Simulation summary

formula	space group	system	functional	remark	top optical phonon [cm⁻¹]	measured
W$_{2}$MoN$_{3}$	#44	-	SevenNet-0 (machine-learned potential)	without LO-TO splitting	505	-
zinc monoxide	#131	-	rigid-ion Morse (force field)	without LO-TO splitting	793	ZnO (P63mc): highest zone-centre phonon = 551.7 cm⁻¹ (single crystal, 10 K, inelastic neutron scattering)
ordered Ge$_{0.25}$Si$_{0.75}$	#156	under 0.5 GPa pressure	GFN1-xTB (tight binding)	without LO-TO splitting	450	Ge0.25Si0.75 (diamond-type random alloy, Fd-3m): highest zone-centre phonon = 502 cm⁻¹ (film, 300 K, Raman scattering)
GaAl$_{2}$Bi$_{3}$	#156	-	PET-MAD-S 1.6 (machine-learned potential)	without LO-TO splitting	302	-